Calculated properties

We ran HSE06 on PuIn2 (Cmmm) (+0.75% biaxial strain in the (100) plane) (remark: not the ground state; doubtful: the result may have an error that comes from the set-up or the analysis) and found that its largest atomic spin magnetic moment is 5.015 μB.

We ran HSE06+D3 on C4H12Br4FeAs (F-43m) (+4.5% shear strain between [001] and [110]) and found that its largest atomic spin magnetic moment is 3.949 μB, its energy difference ΔE with respect to the unstrained lattice is 0.390 meV per atom and its τ_shear is 0.165 GPa.

When manganese(II) chloride (No. 4) (in the unit cell of CrCl2) is calculated with r2SCAN+rVV10, the largest atomic spin magnetic moment is 4.532 μB.

When vanadium disulfide (No. 160) (under 0.5 GPa) is calculated with HSE06+D3(BJ), the largest atomic spin magnetic moment is 1.133 μB.

We ran r2SCAN on CsUCuSe3 (No. 63) (biaxial ε_∥ = +1.5%, (100) plane) and found that its largest atomic spin magnetic moment is 2.121 μB.

We ran PBEsol on Na2CuF4 (No. 14) (biaxial ε_∥ = +1.2%, (010) plane) and found that its largest atomic spin magnetic moment is 0.703 μB, its energy difference ΔE with respect to the unstrained lattice is 0.651 meV per atom and its average in-plane stress (σ_xx + σ_yy)/2 (tensile > 0) is 0.928 GPa.

We ran TASK on Pr2Zr2O5S2 (No. 139) (under 5 GPa) and found that its largest atomic spin magnetic moment is 1.853 μB.

When nickel orthosilicate (No. 227) (uniaxial strain ε = -0.5% along [111]) is calculated with HSE06, the largest atomic spin magnetic moment is 1.713 μB, the energy difference ΔE with respect to the unstrained lattice is 0.231 meV per atom and the stress along the uniaxial loading direction (positive for tension) is -1.411 GPa. In the lab, unstrained Ni2SiO4 (Pnma) shows an ordered moment of 2.08 μB (for Ni, 2 K, neutron powder diffraction).

When Cs2KVF7 (P4/mbm) is calculated with r2SCAN, the largest atomic spin magnetic moment is 0.960 μB.

We ran SOGGA on KV2Br6 (P-31m) (spins alternating (11-20) planes) and found that its largest atomic spin magnetic moment is 2.252 μB.

We ran r2SCAN on CsRb2RhO4 (I-4m2) and found that its largest atomic spin magnetic moment is 0.932 μB.

We ran r2SCAN+rVV10 on MnGeO2 (Cmc21) and found that its largest atomic spin magnetic moment is 4.375 μB.

We ran HSE06 on CaFe3O4 (No. 221) (parallel magnetic moments) and found that its largest atomic spin magnetic moment is 3.533 μB.

We ran HSE06+SOC on MnH2 (I4/mmm) (remark: not the ground state) and found that its largest atomic spin magnetic moment is 3.549 μB and its maximum on-site orbital magnetic moment (absolute value) is 0.010 μB.

We ran M06-SX on Co2PtNiN (No. 123) (under 10 GPa) and found that its largest atomic spin magnetic moment is 2.020 μB.

When IrPt4Ag3 (P3m1) (+1.5% biaxial strain in the (0001) plane, other dimensions held) is calculated with PBEsol (remark: doubtful), the largest atomic spin magnetic moment is 0.162 μB.

We ran HSE06 on ScFeO3 (No. 99) and found that its largest atomic spin magnetic moment is 4.070 μB and its median optical transition energy E_med is 8.323 eV. In the lab, ScFeO3 (R3c) shows an ordered moment of 3.71 μB (for Fe, roughly, at 5 K).

When NaOsBr6 (R-3m) (at 1 GPa) is calculated with GAM, the largest atomic spin magnetic moment is 1.922 μB.

We ran AM05 on RbCr5S8 (No. 12) (biaxial ε_∥ = +1.5%, (001) plane) and found that its largest atomic spin magnetic moment is 3.095 μB.

When Ba3NiO4 (No. 167) (uniaxial strain ε = +2% along [0001]) is calculated with SOGGA11-X, the largest atomic spin magnetic moment is 1.573 μB.

We ran HSE03 on RuGaF6 (No. 148) and found that its largest atomic spin magnetic moment is 0.897 μB.

We ran HSE06 on NaCuMnSe2 (No. 8) (biaxial ε_∥ = -1.6%, (001) plane) and found that its largest atomic spin magnetic moment is 4.373 μB.

When LiMnPO (No. 51) is calculated with HSE06, the largest atomic spin magnetic moment is 3.210 μB.

We ran PBEsol on TiBi2FeO6 (No. 148) (+3% (0001) biaxial strain, out-of-plane dimension fixed) and found that its largest atomic spin magnetic moment is 3.582 μB, its energy difference ΔE with respect to the unstrained lattice is 19.49 meV per atom and its average in-plane stress (σ_xx + σ_yy)/2 (tensile > 0) is 8.568 GPa.